Computed values

Pt7Si4 (space group Imm2) (at 8 GPa) was studied in optB88-vdW, where its atomic volume equals 15 Å³ per atom.
Measurements on unstrained ZnTe (F-43m) find a volume of 28.22 Å³/atom (diffraction). ZnTe (space group F-43m) (-1% biaxial strain in the (001) plane) was studied in PBE, where its atomic volume equals 29 Å³ per atom.
Within PBEsol, rhombohedral Na2Mn3TaO8 (space group R-3m) (remark: not the ground state) is found to have an atomic volume of 12 Å³ per atom.
Measurements on YTl3 (Pm-3m) find a volume of 25.71 Å³/atom (diffraction). AuCu3-type YTl3 was studied in PET-OMat-S (machine-learned potential), where its atomic volume equals 27 Å³ per atom.
When unstrained BN (F-43m) is measured, the volume is 5.91 Å³/atom (diffraction). w-boron nitride (biaxial ε∥ = -3%, (10-10) plane) was studied in PBEsol, where its atomic volume equals 6 Å³ per atom.
Within SevenNet-0 (machine-learned potential), tetragonal RhCu2 (space group I4/mmm) is found to have an atomic volume of 13 Å³ per atom.
Within SevenNet-0 (machine-learned potential), rhombohedral In2GaAlS6 (space group R3) is found to have an atomic volume of 21 Å³ per atom.
Within PET-MAD-S 1.6 (machine-learned potential), trigonal ScGaAlN3 (space group P3m1) is found to have an atomic volume of 10 Å³ per atom.
Within GFN1-xTB (tight binding), orthorhombic RuCo2NiSi8 (space group Pmmm) is found to have an atomic volume of 15 Å³ per atom.
Within r²SCAN+D3(BJ), triclinic TaNbW2S8 (space group P1) (biaxial ε∥ = -1%, (100) plane) is found to have an atomic volume of 18 Å³ per atom.
Within PET-MAD-S 1.6 (machine-learned potential), zinc blende SiGe (space group F-43m) (biaxial ε∥ = +1.6%, (001) plane) is found to have an atomic volume of 22 Å³ per atom.
monoclinic Ge2Sb2S5 (space group Cm) (biaxial ε∥ = +1%, (001) plane) was studied in r2SCAN, where its atomic volume equals 24 Å³ per atom.
Within PBE, monoclinic Li5GeP3 (space group C2/c) is found to have an atomic volume of 17 Å³ per atom.
Within PET-MAD-S 1.6 (machine-learned potential), hexagonal K2Zn3N2Te (space group P6/mmm) (pressure: 0.5 GPa) is found to have an atomic volume of 25 Å³ per atom.
rhombohedral NbTaC2 (space group R3m) was studied in PET-OMAD-S (machine-learned potential), where its atomic volume equals 14 Å³ per atom.
Within r2SCAN, Hf5NbN6 (space group P-3m1) is found to have an atomic volume of 11 Å³ per atom.
Within PBEsol, tetragonal CrTi3ZrN5 (space group I4mm) is found to have an atomic volume of 10 Å³ per atom.
Within r2SCAN, tetragonal In2O2Te (space group I4/mmm) is found to have an atomic volume of 18 Å³ per atom.
Within PBE, trigonal Al5InN6 (space group P31m) (biaxial ε∥ = +3%, (0001) plane) is found to have an atomic volume of 12 Å³ per atom.
In the lab, CaMg2As2 (P-3m1) shows a volume of 23.26 Å³/atom (diffraction). Within r²SCAN+D4, trigonal CaMg2As2 (space group P-3m1) is found to have an atomic volume of 23 Å³ per atom.
Within PBEsol, trigonal YGaN2 (space group P3m1) is found to have an atomic volume of 15 Å³ per atom.
Within Stillinger-Weber (force field), trigonal CdZn5S5Se (space group P3m1) (biaxial ε∥ = -1.6%, (10-10) plane) is found to have an atomic volume of 21 Å³ per atom.
Within r2SCAN, tetragonal PbCdS2 (space group P4/mmm) (pressure: 1.5 GPa) is found to have an atomic volume of 23 Å³ per atom.
orthorhombic MgCd4SSe4 (space group Imm2) was studied in PBE+D3(BJ) (remark: doubtful: the cell isn't fully relaxed), where its atomic volume equals 28 Å³ per atom.
CuAu-ordered InGaSb2 (space group P-4m2) (under uniaxial strain of +2% in the [110] direction) was studied in SCAN, where its atomic volume equals 32 Å³ per atom.
Measurements on Na2O (Fm-3m) find a volume of 14.25 Å³/atom (diffraction). Within PBE, Na2O (space group P63/mmc) is found to have an atomic volume of 14 Å³ per atom.
Within PBEsol, tetragonal SiGe5 (space group I-4m2) (pressure: 4.5 GPa) is found to have an atomic volume of 21 Å³ per atom.
Within PET-MAD-S 1.6 (machine-learned potential), tetragonal Hf3ZrO8 (space group I-42m) (under uniaxial strain of -2% in the [001] direction) is found to have an atomic volume of 11 Å³ per atom.
rhombohedral magnesium tin nitride (space group R3m) was studied in LAK, where its atomic volume equals 14 Å³ per atom.
Within PET-OMat-S+D3(BJ) (machine-learned potential), HfPtS4 (space group P2/m) (+2.4% biaxial strain in the (100) plane) is found to have an atomic volume of 20 Å³ per atom.
monoclinic Ge2STe (space group Pm) (biaxial ε∥ = +0.8%, (100) plane) was studied in PET-OMat-S (machine-learned potential), where its atomic volume equals 27 Å³ per atom.
CuH2AsO4 (space group Pna21) (-1% uniaxial strain along [010]) was studied in PBE, where its atomic volume equals 13 Å³ per atom.